At the r2SCANh level, Sn24Ge7O37(SO3) [P1, #1] shows a cell volume per atom of 17 Å³/atom. According to HSE06+D3, Cs4Sb2O5 [Cm] has a cell volume per atom of 26 Å³/atom. Experiment gives BaZn2P2 (I4/mmm) a volume of 21.37 Å³/atom (diffraction). According to r2SCAN meta-GGA, BaZn2P2 [P-3m1] has a cell volume per atom of 22 Å³/atom. At the r2SCAN meta-GGA level, Y16TiMo15O48 [P-1, #2] shows a cell volume per atom of 12 Å³/atom. Experiment gives SnSe (Fm-3m) a volume of 27.27 Å³/atom (diffraction). According to r2SCAN+rVV10, β-SnSe has a cell volume per atom of 26 Å³/atom. At the r2SCAN meta-GGA level, Cu16FeGa15Se24S8 [P1, #1] shows a cell volume per atom of 21 Å³/atom. At the r2SCAN meta-GGA level, Sr5BeNb36O96 [Pm] shows a cell volume per atom of 13 Å³/atom. According to r2SCAN meta-GGA, SrGe7P10 [P1, #1] has a cell volume per atom of 22 Å³/atom.